Calculated properties

According to PBE, a neutral chlorine antisite on the bromine site (ClBr) in Rb$_2$Cs$_2$Cl$_3$Br (space group No. 25) (32-atom simulation cell, +0.8% equibiaxial strain parallel to (100), a {110} plane of the underlying tetragonal lattice) has a computed largest gap near E$_F$ of 4.548 eV and a computed highest occupied to lowest unoccupied eigenvalue gap of 4.548 eV.
At the r2SCAN level, a neutral arsenic antisite on the phosphorus site (AsP) (site 2 of 2) in Ga$_3$P$_2$As (space group No. 156) (24 atoms per supercell, pure elements as reference) shows a formation energy of 0.1 eV.
According to MACE-MPA-0 (machine-learned potential), zinc replacing aluminum (ZnAl) (6-fold site) in Al$_2$Ga$_2$SiO$_8$ (space group No. 8) (substituted fraction x = 1/4) has a substitution energy E$_{sub}$ of 5.5 eV.
At the HSE06 level, an atomically thin sheet of AlBP$_2$ shows an E$_{vac}$ − E$_{CBM}$ of 3.4 eV.
At the HSE06@PBE level, an atomically thin sheet of MoSSe (space group No. 164) (5-layer-thick film) (remark: doubtful) shows an ionization potential (IP) of 5.5 eV.
According to r2SCAN, an atomically thin sheet of 4Hb-TaSe$_2$ (space group No. 194) (thickness 1 layer) has a mean density of states in a window of roughly ±0.2 eV centred on E$_F$ of 0.565 states/eV per atom.
According to LDA, molybdenum replacing niobium (MoNb) in NbZr$_2$C$_2$N (space group No. 164) (substituted fraction x = 1/4) has a mean density of states in a window of roughly ±0.4 eV centred on E$_F$ of 0.260 states/eV per atom.
At the PBEsol level, ordered AlP$_{0.75}$As$_{0.25}$ (space group No. 121) (at a (001) biaxial strain of -0.5%) shows a unit-cell parameter a of 5.495 angstrom and a cell parameter along the c axis of 11.09 angstrom.
At the LDA level, silicon replacing gallium (SiGa) (site 1 of 2) in ordered Al$_{0.75}$Ga$_{0.25}$N (space group No. 156) (x_Si = 25%) shows a computed largest gap near E$_F$ of 2.416 eV and a computed highest occupied to lowest unoccupied eigenvalue gap of 0.000 eV. In the lab, Al0.75Ga0.25N (alloy, wurtzite, P63mc) shows a band gap of 5.25 eV (film, 300 K, deep-UV photoluminescence).
At the HSE06@PBE level, sulfur replacing selenium (SSe) (next to 1 Bi and 2 Sb) in a sheet of BiSbSe$_2$Te (substituted fraction x = 1/8) shows a computed largest gap near E$_F$ of 1.390 eV and a computed highest occupied to lowest unoccupied eigenvalue gap of 1.390 eV.
According to LDA, the neutral sulfur vacancy (next to 3 W) in WVS4 (space group No. 187) (24 atoms/cell) has a mean density of states in a window of roughly ±0.4 eV centred on E$_F$ of 0.426 states/eV per atom, a spin polarization near the Fermi level of -9.43 %, a total magnetization of the cell of 1.786 Bohr magnetons and a largest atomic spin magnetic moment of 0.410 Bohr magnetons.
According to PBEsol, a slab cut parallel to the (001) plane of Ni$_2$V (ca. 8 Å thick, outermost nickel exchanged for silver) has a mean nearest-neighbour (NN) spacing of 2.456 angstrom, a thickness between the outermost atoms of 7.113 angstrom and a nearest-neighbor distance between a substituted site and the rest of the film of 2.773 angstrom.
According to PBE, a neutral vacant titanium site (VTi) in C54-TiSi$_2$ (calculated in a cell of 36 atoms) has an average outward relaxation of the first-neighbor shell around the defect of -0.042 angstrom and a largest displacement magnitude among host-lattice atoms of 0.132 angstrom.
According to LDA, a sheet of BiSbSTe2 (space group C2/m) (2 layers) has a computed VBM–CBM gap of 0.5 eV.
According to PBEsol, a (11$\bar{2}$0) slab of ordered Mg$_{0.75}$Zn$_{0.25}$Se (space group No. 166) (5.7 Å thick layer) has an E$_{vac}$ − E$_F$ of 4.6 eV.
According to LDA (VWN), Fe$_2$MoB$_4$ (space group No. 71) has a magnetic moment of 0.2 μB/atom.
According to r2SCAN, a (100) slab of tetragonal HfO$_2$ (3.6 Å thick layer) has a computed VBM–CBM gap of 4.3 eV. When bulk HfO2 (amorphous) is measured, the band gap is 5.7 eV (electron energy loss spectroscopy).
At the PBE+D3(BJ) level, ordered WSe$_{1.5}$Te$_{0.5}$ (space group No. 31) shows a unit-cell parameter a of 3.328 angstrom, a lattice parameter b of 13.13 angstrom and a cell parameter along the c axis of 5.752 angstrom.
At the PET-OMAD-S (machine-learned potential) level, AlInCu (space group No. 216) shows an E$_{form}$ of 0.0 eV per atom.
According to PET-OMat-S (machine-learned potential), a (001) slab of Al$_2$CoRu (space group No. 4) (9.3 Å thick layer) has a specific surface energy of 2.0 J/m^2.
At the PET-OMat-S (machine-learned potential) level, gold replacing nickel (AuNi) in Al$_2$Cu$_2$AgNi (space group No. 99) (substituted fraction x = 1/4) shows a substitution energy E$_{sub}$ of 0.4 eV.
According to PBEsol, a neutral native bismuth interstitial (Bi$_\text{i}$) in Bi$_2$LiKO$_6$ (space group No. 146) (30 atoms per supercell, pure elements as reference) has a formation energy of -2.5 eV.
At the PBEsol+D3(BJ) level, an atomically thin sheet of BiSbTe$_3$ (space group No. 160) (3-layer-thick film) shows a direction-averaged hole mass m$_h$ (harmonic mean) of 0.559 m_0.
At the PBE level, a (100) slab of NiFe$_5$ (space group No. 65) (4.0 Å thick layer) shows a magnetic moment of 2.5 μB/atom.
According to RPBE, W$_2$Mo$_2$ZrHf (space group No. 44) has a mean density of states in a window of roughly ±0.4 eV centred on E$_F$ of 0.538 states/eV per atom.
According to AM05, a (001) slab of SnK$_2$Te$_3$ (space group No. 64) (13.3 Å thick layer) has an E$_{vac}$ − E$_{CBM}$ of 3.9 eV.
According to PET-OMat-S (machine-learned potential), zinc replacing gallium (ZnGa) in CuPt-ordered In$_{0.5}$Ga$_{0.5}$Sb (space group No. 160) (substituted fraction x = 1/7) has a substitution energy E$_{sub}$ of 0.2 eV.
According to MACE-MPA-0 (machine-learned potential), an atomically thin sheet of SnGeBi$_3$SbSe$_8$ has an E$_{mix}$ (reference: SnGeBi$_4$Se$_8$ and SnGeSb$_4$Se$_8$ sheets of the same type) of 1.203 meV atom⁻¹.
At the HSE06@PBE level, Ga$_3$InSe$_3$S (space group No. 156) shows a computed largest gap near E$_F$ of 1.407 eV and a computed highest occupied to lowest unoccupied eigenvalue gap of 1.407 eV.
At the PBE+D3 level, the (100) surface of Cd2ZnTe3 (space group I-4m2) (4.6 Å film) shows an E$_{vac}$ − E$_{CBM}$ of 3.2 eV.
According to PBE, boron replacing carbon (BC) (next to 3 Si and 1 Sn) in GeSiCSn (space group No. 6) (x_B = 8.33%) has a mean density of states in a window of roughly ±0.4 eV centred on E$_F$ of 0.085 states/eV per atom.
At the PET-OMat-S+D3(BJ) (machine-learned potential) level, a sheet of W2SSe3 (space group C2/m) (2 layers) shows a cleaving energy of 0.6 J/m^2.